Computed values

Calculations on CuPt-ordered GaInAs2 (space group R3m, rhombohedral) with DFT (PBEsol) yield a volume of 25.5 Å³ per atom.
Calculations on CsCl-type CsI (space group Pm-3m) with LAK yield a volume of 49.4 Å³ per atom. Experimentally, it has a volume of 47.62 Å³/atom (diffraction).
Calculations on Zn2Cd3S3Se2 (space group R3m, rhombohedral) (uniaxial strain ∥ [1-100]: -3%) with PET-OMAD-S (machine-learned potential) yield a volume of 23.5 Å³ per atom.
With AM05, we obtain for AgBaF3 (space group Pm-3m) a volume of 18.5 Å³ per atom.
Calculations on GaInSe2 (space group P4/mmm, tetragonal) with DFT (PBEsol) yield a volume of 22.3 Å³ per atom.
Calculations on NbTa2HfN4 (space group P3m1, trigonal) (20% unlike-species pairs, P3m1 ordering) with DFT (PBEsol) yield a volume of 10.6 Å³ per atom.
With SevenNet-l3i5 (machine-learned potential), we obtain for SiSbAsO7 (space group P63, hexagonal) a volume of 14.4 Å³ per atom.
With DFT (r2SCAN), we obtain for In2O (space group Pn-3m) a volume of 21.1 Å³ per atom.
With rev-vdW-DF2, we obtain for Sn4AuCo (space group C2/m, monoclinic) a volume of 22.2 Å³ per atom.
Calculations on WMoN2 (space group P3m1) with PET-MAD-S 1.6 (machine-learned potential) yield a volume of 10.1 Å³ per atom.
Calculations on aluminum oxychloride (space group Pmmn, orthorhombic) with MACE-MPA-0+D3(BJ) (machine-learned potential) yield a volume of 15.5 Å³ per atom. In the lab, AlOCl (Pmmn) shows a volume of 16.71 Å³/atom (diffraction).
With LAK, we obtain for ZnPbS2 (space group R-3m, rhombohedral) (under an applied pressure of 6 GPa) a volume of 20.4 Å³ per atom.
With DFT (PBE), we obtain for rhombohedral AlBiO3 (under an applied pressure of 2.5 GPa) a volume of 11.2 Å³ per atom.
Calculations on Zn2CuMg (space group Fm-3m, cubic) with DFT (PBEsol) yield a volume of 14.2 Å³ per atom.
Calculations on AuIn4 (space group Ccce) with DFT (PBEsol) yield a volume of 24.2 Å³ per atom.
With DFT (PBE), we obtain for SnO2 (space group P3121) a volume of 18.3 Å³ per atom. In the lab, SnO2 (P42/mnm) shows a volume of 11.91 Å³/atom (diffraction).
With rev-vdW-DF2, we obtain for Mo2SeTe3 (space group P3m1, trigonal) a volume of 24.0 Å³ per atom.
Calculations on chalcopyrite CuBSe2 with RPBE yield a volume of 18.5 Å³ per atom.
With GFN1-xTB (tight binding), we obtain for InGa3As4 (space group Amm2) (+4.5% biaxial strain in the (001) plane) a volume of 25.1 Å³ per atom.
With PET-MAD-S 1.6 (machine-learned potential), we obtain for delta-tungsten carbide a volume of 10.5 Å³ per atom. Experiment gives it a volume of 10.32 Å³/atom (diffraction).
Calculations on AlInYN3 (space group P4mm, tetragonal) (under an applied pressure of 6 GPa) with MACE-MPA-0 (machine-learned potential) yield a volume of 12.1 Å³ per atom.
Calculations on BCT-zinc oxide with RPBE yield a volume of 13.4 Å³ per atom. When ZnO (P63mc) is measured, the volume is 11.90 Å³/atom (293 K, diffraction).
With DFT (r2SCAN), we obtain for Al2GaN3 (space group P3m1, trigonal) a volume of 10.7 Å³ per atom.
With Vashishta (force field), we obtain for high quartz (silica) ((0001) biaxial strain, ε = +1.6%) a volume of 13.6 Å³ per atom. When unstrained SiO2 (P6222) is measured, the volume is 13.23 Å³/atom (diffraction).